Simulation summary

crystal, symmetry, case, theory, remark, result, lab value
L12 Pt3Lu, "Pm-3m, cubic", -, BEEF-vdW, -, lattice parameter a 4.112 angstrom, a = 4.027 Å (X-ray powder diffraction)
RbAuI3, C2/m, on the r2SCAN+rVV10 structure, PBEsol-1/2, -, theoretical smallest valence-to-conduction band separation at the same k-point 0.67 eV, -
orthorhombic Ni4B3, -, -, revPBE, -, heat of formation -0.27 eV/atom, "formation enthalpy = -179.1 kJ/mol (orthorhombic, 298 K)"
Ba2GdInTe5, Cmc21, -, vdW-DF2, -, lattice parameter a 4.714 angstrom; lattice parameter b 21.096 angstrom; lattice parameter c 14.741 angstrom, "a = 4.501 Å (153 K, X-ray diffraction, on the paper's own axes)"
Mg3SrSiN4, "I4_1/a, tetragonal", -, HSEsol, -, lattice parameter a 11.438 angstrom; lattice parameter c 13.452 angstrom, "a = 11.495, c = 13.512 Å (293 K, diffraction)"
calcium magnesium disilicate diopside, -, -, DFT (PBEsol), -, B0 107 GPa, bulk modulus = 113 GPa (diopside)
columbite-(Mn) (manganese(II) niobate), -, -, r²SCAN0, -, theoretical smallest valence-to-conduction band separation at the same k-point 5.01 eV, -
rock-salt nickelous oxide, -, geometry optimized with r2SCAN, HSE06 hybrid DFT, "on the structure from r²SCAN, of the electrons alone, at long wavelengths", refractive index n 2.26; birefringence magnitude 0.000, "refractive index = 2.27 (bunsenite, rock-salt, at 671 nm), size of the birefringence = 0.003 (at 590 nm, thin layer, single antiferromagnetic domain below Néel temperature, optic axis [111], approximate)"
indium trichloride, "C2/m, monoclinic", -, HSEsol, -, theoretical band gap 5.16 eV, -
trigonal antimony(III) iodide, -, -, SCAN, -, atomic volume 43.4 A^3/atom, volume = 42.20 Å³/atom (diffraction)
beta-plumbic oxide, -, -, "PET-MAD (a learned potential that was trained on r²SCAN), at its own relaxed structure and not DFT's", -, heat of formation -0.97 eV/atom, "formation enthalpy = -0.9584 eV/atom (plattnerite, 298.15 K)"
iridium(IV) selenide, "Pnma, orthorhombic", -, r²SCAN+rVV10, -, atomic volume 19.6 A^3/atom, volume = 19.35 Å³/atom (diffraction)
ScAlO3 perovskite, Pnma, -, r2SCAN meta-GGA, -, stiffness matrix element C33 414 GPa; stiffness matrix element C44 127 GPa; stiffness matrix element C66 168 GPa, -
rock-salt lead monoselenide, -, -, HSE06 hybrid DFT, -, heat of formation -0.62 eV/atom, "formation enthalpy = -99.2 kJ/mol (give or take 0.031, by oxide-melt solution calorimetry)"
Ga4Pb4GeS12, "P-42_1c, tetragonal", -, BEEF-vdW, -, atomic volume 25.5 A^3/atom, "volume = 23.43 Å³/atom (293 K, diffraction)"
TiFe, Pm-3m, -, PBE+D3, -, stiffness matrix element C33 415 GPa; stiffness matrix element C44 84.0 GPa; stiffness matrix element C66 84.0 GPa, "C44 = 74.9 GPa (B2 (CsCl type), ultrasonic resonance and velocity)"
ilmenite-type manganese metatitanate, -, -, revPBE, in its own antiferromagnetic order, magnetization M 0.00 μB/atom, -
hexagonal close-packed zirconium, -, -, DFT-LDA, -, atomic volume 21.8 A^3/atom, volume = 23.28 Å³/atom (diffraction)
Nb-Au compound Nb3Au, "Pm-3n, cubic", -, optB86b-vdW, -, speed of sound for longitudinal waves 4.99 km s⁻¹; speed of sound (shear) 2.39 km s⁻¹; θD 298 K, Debye temperature = 253 K (by calorimetry)
hcp Gd, P63/mmc, -, optB88-vdW, -, stiffness matrix element C33 73.0 GPa; stiffness matrix element C44 19.6 GPa; stiffness matrix element C66 22.8 GPa, "C33 = 71.55 GPa (295 K, measured values compiled by Hearmon), C44 = 20.8 GPa (hexagonal, single crystal, 298 K)"
kosmochlor (CrNaSi2O6), -, -, r²SCAN+rVV10, -, isotropic modulus of rigidity 80.9 GPa; orientation-averaged Young's modulus 202 GPa; isotropic transverse contraction ratio 0.251; stiffness matrix element C11 240 GPa; stiffness matrix element C12 95.6 GPa; stiffness matrix element C13 62.4 GPa, -
CsTa3O12Se2, "P-3m1, trigonal", -, r2SCAN meta-GGA, -, atomic volume 15.8 A^3/atom, "volume = 15.47 Å³/atom (293 K, diffraction)"
NbFeSb, F-43m, -, HSEsol, -, theoretical band gap 1.24 eV, band gap = 0.41 eV (room-temperature FTIR reflectance)
CaCl2-type CaBr2, Pnnm, -, rVV10, -, lattice parameter a 6.520 angstrom; lattice parameter b 6.945 angstrom; lattice parameter c 4.317 angstrom, "a = 6.584, b = 6.871, c = 4.342 Å (diffraction, on the paper's own axes)"